We ran optB88-vdW on Rb2I3BrF2 in Pmm2 and found that its theoretical electronic band gap is 1.07 eV.
We ran TASK on ZnTl3AsSe4 in P1, triclinic and found that its theoretical electronic band gap is 0.82 eV.
We ran BEEF-vdW on Mn12Ge5 in R32, rhombohedral (remark: doubtful) and found that its theoretical electronic band gap is 0.00 eV.
When In3PAsSb in Pm, monoclinic is calculated with DFT-LDA, the theoretical electronic band gap is 0.00 eV.
We ran HSE06+D3(BJ) on C6H10N22O4 in P-1 and found that its theoretical electronic band gap is 4.15 eV.
We ran rev-vdW-DF2 on Sn4Cd4Te3Se5 in Cmm2, orthorhombic (same cell size and shape as Sn4Zn4Te3Se5) and found that its theoretical electronic band gap is 0.00 eV.
When Hf4FeCu3 in P4/mmm, tetragonal is calculated with PBEsol+SOC, the theoretical electronic band gap is 0.00 eV.
When Co3GeSi in Cmcm (-0.8% biaxial strain in the (001) plane) is calculated with DFT (PBEsol), the theoretical electronic band gap is 0.00 eV.
When ε-Ti2N in P42/mnm (-1.5% uniaxial strain along [001]) is calculated with HSE06 hybrid DFT, the theoretical electronic band gap is 0.00 eV.
When Zr3AlN in Cmcm, orthorhombic (+1.6% biaxial strain in (010), no Poisson relaxation) is calculated with r2SCAN+D3(BJ)-ATM, the theoretical electronic band gap is 0.00 eV.
When PbCO3 in Pmmn (at 2 GPa) is calculated with revPBE0, the theoretical electronic band gap is 5.65 eV. Experimentally, PbCO3 (Pnma) at ambient pressure has a band gap of 4.4 eV.
We ran r2SCAN+rVV10 on TaSi2 in Cmcm, orthorhombic and found that its theoretical electronic band gap is 0.00 eV. In experiments on TaSi2 (P6422), the band gap is 0 eV (a metal, no gap).